According to GGA-PBEsol, BaSrMnTeO$_6$ (space group No. 216) (remark: not the ground state) has a volume of 13 Å³ per atom.
At the r2SCAN+D3(BJ) level, Ag$_2$CuPS$_4$ (space group No. 82) shows a volume of 20 Å³ per atom.
At the r²SCAN level, Ta$_2$CoRu$_5$ (space group No. 139) (P = 6 GPa) shows a volume of 14 Å³ per atom.
At the r2SCAN+rVV10 level, MgCd2Zn2O5 (space group R3m) (+1% biaxial strain in the (10-10) plane) shows a volume of 13 Å³ per atom.
At the r²SCAN level, AgCuGa2O4 (space group P-6m2) (-2.4% biaxial strain in the (0001) plane) shows a volume of 11 Å³ per atom.
At the r2SCAN-L level, Sc$_2$SeS (space group No. 194) shows a volume of 19 Å³ per atom.
At the SOGGA level, BaAl2AgSi (space group I4mm) shows a volume of 21 Å³ per atom.
At the r²SCAN level, In$_2$CH$_2$ (space group No. 164) shows a volume of 17 Å³ per atom.
According to HSE, CsNaK$_2$I$_4$ (space group No. 10) has a volume of 47 Å³ per atom.
At the GGA-PBEsol level, FeMn$_3$Al$_2$ (space group No. 123) shows a volume of 12 Å³ per atom.
At the HSE level, hexagonal titanium diboride shows a volume of 8 Å³ per atom. Experimentally, it has a volume of 8.55 Å³/atom (diffraction).
At the MACE-MPA-0 (machine-learned potential) level, dihafnium sulfide (Hf$_2$S) (space group No. 194) shows a volume of 20 Å³ per atom.